Compound & Space group & experiment & Theory & Volume by the RPA [Å³ per atom] \\
\hline
silver aluminum iodide AgAlI4 & I-4 & - & the RPA on the volume (on r²SCAN's orbitals) & 38.47 \\
chalcopyrite copper aluminum ditelluride & - & - & the RPA on the volume (on r²SCAN's orbitals) & 27.48 \\
Mg-Pt compound MgPt7 & Fm-3m & - & the RPA on the volume (on r²SCAN's orbitals) & 15.19 \\
Mn2AlO5(OH) & Pmn2_1 & - & the RPA on the volume (on r²SCAN's orbitals) & 8.47 \\
potassium sodium scandium oxide K2NaScO3 & Cmme & - & the RPA on the volume (on PBEsol's orbitals) & 18.02 \\
Ag2SiO3 & P212121 & volume 13.35 Å³/atom (diffraction) & the RPA on the volume (on r²SCAN's orbitals) & 13.40 \\
strontium nickel hydride SrNi2H6 & P6/mmm & - & the RPA on the volume (on r²SCAN's orbitals) & 8.53 \\
orthorhombic MgGeN2 & Pna21 & - & the RPA on the volume (on r²SCAN's orbitals) & 11.73 \\